First-principles data

ordered Mg₀.₅Zn₀.₅O (space group R-3m) by hybrid DFT (HSE06) => calculated Eg (direct) 4.818 eV; vs lab value: Mg0.5Zn0.5O (alloy, P63mc): band gap 4.5 eV (film)
Li3Sr3P2Sb (space group P-62m) by DFT (PBEsol) => bulk modulus K 43 GPa
AuBiW2O8 (space group P-1) by HSEsol => calculated Eg (direct) 3.122 eV, mh* (harmonic average over directions) 2.437 m_0, Voigt–Reuss–Hill shear modulus 44.89 GPa, aggregate Young's modulus Y (VRH) 117.7 GPa, Poisson's ratio (Hill) 0.310, longitudinal sound velocity vl (polycrystalline) 4.221 km/s
CsCoS2 (space group Immm), -3.6% uniaxial strain along [001] by DFT (r2SCAN) => electronic DOS in a window of about ±0.2 eV centered on the Fermi energy 0.424 states/eV per atom, spin polarization near EF 57.73 %, largest atomic spin magnetic moment 2.519 μ_B, strain energy 2.489 meV per atom, uniaxial stress (tension positive) -0.760 GPa
half-Heusler HfPdSn (space group F-43m), at 1.5 GPa by DFT (r2SCAN) => V/N 20.8 A^3/atom; vs lab value: HfPdSn (F-43m) at ambient pressure: volume 20.83 Å³/atom (diffraction)
As2 Cu1 Ni1 Sr2 (space group P-6m2), on the lattice of Sr2NiCuP2 by DFT (PBEsol) => electronic DOS in a window of about ±0.2 eV centered on the Fermi energy 0.345 states/eV per atom, direction-averaged ωp 3.558 eV, Drude ħω_p (ab-plane component) 4.351 eV, direction-averaged ρλ 25.44 10⁻¹⁶ Ω m², in-plane ρ0 × λ (⊥ c) 17.26 10⁻¹⁶ Ω m²
ordered PtSe₀.₅S₀.₅ (space group Fmmm) by PET-OMAD-S (machine-learned potential) => V/N 19.8 A^3/atom
O3 W1 (space group Pbcm), -1.5% uniaxial strain along [100] by DFT (PBEsol) => minimum optical phonon frequency ω_min at the Γ point (imaginary modes negative) -94.02 1/cm
MgCu2WO6 (space group R3) by PET-OMat-S (machine-learned potential) => V/N 11.0 A^3/atom
Au1 Ge1 Sb1 (space group P2₁3), on the lattice of AuSnSb by DFT (r2SCAN) => electronic DOS in a window of about ±0.4 eV centered on the Fermi energy 0.440 states/eV per atom
TaAu (space group P4/mmm), on the lattice of TaPt by DFT (r2SCAN) => electronic DOS in a window of about ±0.2 eV centered on the Fermi energy 0.604 states/eV per atom, Fermi velocity averaged over the Fermi surface 6.885 10⁵ m/s
Ga2Al4N5P (space group P3m1) by DFT (r2SCAN) => electronic DOS in a window of about ±0.4 eV centered on the Fermi energy 0.043 states/eV per atom